Calculated properties

* rhombohedral BaPbTe$_{2}$ (space group R$\bar{3}$m): DFT-HSE06 computed band gap 2.2 eV
* trigonal TiNbNi$_{2}$Zn$_{2}$ (space group P$\bar{3}$m1): DFT-HSE06 density of states within about 0.2 eV of the Fermi level 0.359 states/eV per atom, shear modulus (Hill average) 69.74 GPa, Young's modulus (Hill average) 182.6 GPa, elastic constant C11 271.2 GPa, elastic constant C12 116.0 GPa, elastic constant C13 86.35 GPa
* hexagonal LiBa$_{2}$AgBi$_{2}$ (space group P$\bar{6}$m2): DFT (LDA) formation energy -0.8 eV per atom
* tetragonal VIrAl$_{2}$ (space group P4/mmm): DFT-HSE06 volume 14 Å³ per atom
* InAlPSb (space group Pmm2): B3LYP (remark: without LO-TO splitting) highest zone-center phonon 379 cm⁻¹
* monoclinic Ga$_{3}$SnCN$_{3}$ (space group Pm): DFT-PBEsol (remark: without LO-TO splitting) highest zone-center phonon 729 cm⁻¹
* monoclinic HfTiSe$_{3}$S (space group C2): HISS hole mass (harmonic mean over directions) 0.260 m_e
* tetragonal RuIn$_{3}$ (space group P4$_{2}$/mnm), +1% isotropic strain within the (110) plane: DFT-r2SCAN lattice constant a 7.034 Å, lattice constant c 7.372 Å, density 8.115 g/cm³, mean distance to the nearest neighbour 2.679 Å, shortest distance from Ru to its first shell of neighbours 2.639 Å, longest distance from Ru to its first shell of neighbours 3.133 Å; vs lab value: unstrained RuIn3 (P42/mnm): a = 7.003, c = 7.247 Å (diffraction)
* orthorhombic SbNS$_{2}$Cl$_{6}$ (space group Immm), under 1 GPa: PBEsol+D3 (remark: without LO-TO splitting) highest zone-center phonon 1518 cm⁻¹
* trigonal Al$_{2}$WO$_{6}$ (space group P$\bar{3}$1m), -1.2% isotropic strain within the (0001) plane: DFT-r2SCAN strain normal to the (0001) plane 0.915 %
* rhombohedral InGa$_{3}$P$_{2}$As$_{2}$ (space group R3m): DFT-PBEsol formation energy -0.3 eV per atom
* K2Ag2TiS4 (space group C222): DFT-PBEsol formation energy -1.0 eV per atom